Calculated properties

Cd2 Cs1 Na1 Sb2 (P-3m1), +1.5% strain applied along the [1-100] axis | hybrid DFT (HSE06) (remark: doubtful) | computed band gap: 0.3 eV
indium(I) bromide (Pm-3m) | DFT-PBEsol | computed band gap: 0.6 eV [lab value: InBr (Cmcm): band gap = 2.13 eV (single crystal, 2 K, wavelength-modulated absorption)]
wurtzite cadmium telluride (P63mc) | rSCAN | computed band gap: 1.1 eV [lab value: CdTe (P63mc): band gap = 1.47 eV (film, UV-Vis absorption)]
Co4 Ru5 (I4/mmm) | PBEsol+DMFT | computed band gap: 0.0 eV
C12 O12 Ru4 S4 (I-43m) | GW (G₀W₀@PBE) | computed band gap: 4.3 eV
Ag4 In1 Sb1 Sn2 (I4/mmm) | DFT (r2SCAN) | computed band gap: 0.0 eV
tetragonal zircon bismuth vanadate, +2.25% strain applied along the [001] axis | HSEsol | computed band gap: 3.8 eV
C4H6N4O3S2 (P-1), 1 GPa | HISS | computed band gap: 4.9 eV
Au3Cu2 (P-3m1) | HSEsol | computed band gap: 0.0 eV
PbMgSe2 (C2/m) | M06-2X | computed band gap: 3.5 eV
Ag2 Ba1 Mg1 O8 V2 (P-3), +1.6% [0001] uniaxial strain, lateral dimensions fixed | DFT (r2SCAN) | computed band gap: 3.2 eV
Ruddlesden-Popper Sr2TiO4 (I4/mmm) | GW (G₀W₀@PBE) | computed band gap: 3.9 eV [lab value: band gap = 3.52 eV (powder, 295 K, diffuse reflectance)]
Mo5 Ni2 (C2/m), 6 GPa | hybrid DFT (HSE06) | computed band gap: 0.0 eV
Al4 Ga2 N3 P3 (Cm), -1% biaxial strain parallel to (100) | AM05 (remark: doubtful: the gap is so narrow that the bands may be crossed or inverted) | computed band gap: 0.1 eV
Cu2 In1 Na1 Se4 Ti1 (P-42m), constrained to the Cu2AgInTiSe4 lattice | AK13 | computed band gap: 1.7 eV
C10H12N2O8Se2 (P-1) | rVV10 | computed band gap: 3.1 eV
Al4 Ba2 Ga3 Ge1 (P-4m2), +3% biaxial strain parallel to (001) | DFT (r2SCAN) | computed band gap: 0.0 eV
AlGaSe2 (Cm) | r2SCAN+D3(BJ) | computed band gap: 1.6 eV
UIr3B2 (P6/mmm), +0.5% uniaxial strain along [0001] | DFT (r2SCAN) | computed band gap: 0.0 eV [lab value: unstrained UIr3B2 (phase not stated): band gap = 0 eV (a metal, no gap)]
Ba2 La1 O6 Sb1 (Fm-3m), constrained to the Ba2TbSbO6 lattice | PBEsol+U+SOC | computed band gap: 4.4 eV
Ga1 Nb2 O8 Sc1 (P-1), (010) plane strained biaxially by +4.5%, remaining dimensions unchanged | r2SCAN0 | computed band gap: 5.4 eV
Ag1 Br1 Ca1 Te1 (R-3m), constrained to the CaAgTeI lattice | rev-vdW-DF2 | computed band gap: 1.6 eV
Hg1 Se5 Sn4 (I4/m) | hybrid DFT (HSE06) | computed band gap: 0.0 eV
C7H5Br2NO2 (P-1), +1% strain applied along the [010] axis | M05-2X | computed band gap: 6.4 eV
Cl6 K1 Na1 Sr2 (R3), -1.6% biaxial strain parallel to (10-10) | LC-ωPBE | computed band gap: 12.0 eV
La3AsS3 (P21/m) | optB86b-vdW | computed band gap: 0.3 eV
C4H12F4O2Se2Sn2 (P-1), +1.2% strain applied along the [100] axis | PBEsol+D3(BJ) | computed band gap: 3.7 eV
Ge1 Pb1 Pt5 (P4/mmm) | hybrid DFT (HSE06) | computed band gap: 0.0 eV
O3 Pb1 Pt1 (Cmcm) | hybrid DFT (HSE06) | computed band gap: 1.4 eV
WCl3Br (C2/m), at 1 GPa | PBE0 | computed band gap: 1.7 eV
Co3 Ge1 Te4 (I-42m) | hybrid DFT (HSE06) (remark: doubtful) | computed band gap: 0.3 eV
CoMnNi4 (Pm) | hybrid DFT (HSE06) | computed band gap: 0.0 eV